{"compound": "Si₃Ge₂Sn", "space_group": "No. 156", "system": "under uniaxial strain of -2.4% in the [0001] direction", "method": "PET-OMat-S (machine-learned potential)", "volume [Å³ per atom]": 23}
{"compound": "GaCo₃Sc₂", "space_group": "No. 166", "system": "under uniaxial strain of +1% in the [11̄00] direction", "method": "r2SCAN meta-GGA", "volume [Å³ per atom]": 14}
{"compound": "AlCl₃", "space_group": "No. 148", "system": "4.5 GPa", "method": "rVV10", "volume [Å³ per atom]": 20, "measured": "AlCl3 (C2/m) at ambient pressure: volume = 22.09 Å³/atom (diffraction)"}
{"compound": "CdSr₂O₃", "space_group": "No. 139", "system": "8 GPa", "method": "DFT (PBEsol)", "volume [Å³ per atom]": 14}
{"compound": "PtTiSi", "space_group": "No. 216", "method": "DFT (PBEsol)", "volume [Å³ per atom]": 17}
{"compound": "In₃N₂As", "space_group": "No. 156", "method": "HSE06 hybrid DFT", "volume [Å³ per atom]": 19}
{"compound": "inverse Heusler CoFe₂Si", "space_group": "No. 216", "system": "biaxial ε∥ = -0.75%, (001) plane", "method": "HSE06 hybrid DFT", "remark": "doubtful: the cells may be in different spin or electronic states, so their differences needn't come from the stated change", "volume [Å³ per atom]": 12}
{"compound": "CdHOBr", "space_group": "No. 186", "method": "LAK", "volume [Å³ per atom]": 17}
{"compound": "RuTa₂", "space_group": "No. 139", "method": "PET-MAD-S 1.6 (machine-learned potential)", "volume [Å³ per atom]": 16}
{"compound": "W2VSi2Ge", "space_group": "Cmmm", "method": "DFT (PBEsol)", "volume [Å³ per atom]": 14}
{"compound": "AgScS2", "space_group": "P3m1", "method": "r2SCAN meta-GGA", "volume [Å³ per atom]": 21}
{"compound": "NbTa₂B₄", "space_group": "No. 71", "method": "r2SCAN+SOC", "volume [Å³ per atom]": 10}
{"compound": "VWCu2", "space_group": "Cmmm", "method": "TPSS", "volume [Å³ per atom]": 13}
{"compound": "Mg4ZnO5", "space_group": "I4/m", "system": "+1.5% biaxial strain in the (100) plane", "method": "r2SCAN meta-GGA", "volume [Å³ per atom]": 10}
{"compound": "ordered Si₀.₅Ge₀.₅", "space_group": "No. 164", "method": "DFT (PBEsol)", "volume [Å³ per atom]": 21}
{"compound": "ordered Sn₀.₆Si₀.₃Ge₀.₁", "space_group": "No. 160", "system": "1.5 GPa", "method": "PBE0", "volume [Å³ per atom]": 28}